Calculated properties

Ba3Cd2Sb4 (space group C2/m) by WC => atomic volume 33.9 Å³/atom; vs observed: volume 34.31 Å³/atom (120 K, diffraction)
Co2Cu (space group P4/mmm) by revPBE => atomic volume 14.0 Å³/atom
Co3Ni2Si10 (space group Immm) by GFN1-xTB (tight binding) => atomic volume 14.0 Å³/atom
K3Cl2Br (space group P-6m2) by DFT (PBE) => atomic volume 34.3 Å³/atom
Rb5AgTe3 (space group P-62m), at 4 GPa by DFT (PBEsol) => atomic volume 35.4 Å³/atom
NbAl2 (space group Fm-3m) by SevenNet-l3i5 (machine-learned potential) => atomic volume 20.9 Å³/atom
ordered HgS0.75Se0.25 (space group C2/m) by SevenNet-l3i5 (machine-learned potential) => atomic volume 22.5 Å³/atom
LaLuSc2O6 (space group R3) by RPBE => atomic volume 15.1 Å³/atom
4H-Ge, +3% equibiaxial strain in (0001) by PET-OMat-S (machine-learned potential) => atomic volume 25.2 Å³/atom; vs observed: unstrained Ge (Fd-3m): volume 22.63 Å³/atom (298 K, diffraction)
Pb3SnS4 (space group P4/mmm) by DFT (PBEsol) => atomic volume 25.2 Å³/atom
PtPd2NiSi4 (space group Pm), +1% equibiaxial strain in (001) by DFT (PBE) => atomic volume 14.7 Å³/atom
Sr2RuSnO6 (space group I4/m), -0.8% uniaxial strain along [001] by DFT (PBEsol) => atomic volume 12.6 Å³/atom
Co4HfTiGe4 (space group Cmmm) by DFT (PBE) => atomic volume 14.4 Å³/atom
HgZnSeTe (space group R3m) by Stillinger-Weber (force field) => atomic volume 28.2 Å³/atom
CuNi3Zn4 (space group I4/mmm) by PET-OMat-S (machine-learned potential) => atomic volume 12.2 Å³/atom
W3Mn3Pt2 (space group P-6m2), +1.5% equibiaxial strain in (11-20) by PET-OMat-S (machine-learned potential) => atomic volume 14.2 Å³/atom
BiInGa2O6 (space group P-3m1) by SevenNet-l3i5 (machine-learned potential) => atomic volume 12.9 Å³/atom
Cu3Ni3In2Sb2 (space group Pmm2) by DFT-LDA => atomic volume 15.6 Å³/atom
TaWMoP3 (space group P3m1), +3% uniaxial strain along [0001] by DFT-LDA => atomic volume 14.5 Å³/atom
Zn3Sb2 (space group Pn-3m) by DFT (PBEsol) => atomic volume 24.2 Å³/atom
ZnTe (space group F-43m) by DFT (PBEsol) => atomic volume 28.0 Å³/atom; vs observed: volume 28.22 Å³/atom (diffraction)
ordered In1.5Ga0.5O3 (space group R3), +1.6% equibiaxial strain in (10-10) by DFT (PBEsol) => atomic volume 12.2 Å³/atom
SnSi5 (space group C2/m) by GFN1-xTB (tight binding) => atomic volume 23.3 Å³/atom
Au2Ni2Pd2InGe (space group P3m1) by SevenNet-l3i5 (machine-learned potential) => atomic volume 16.2 Å³/atom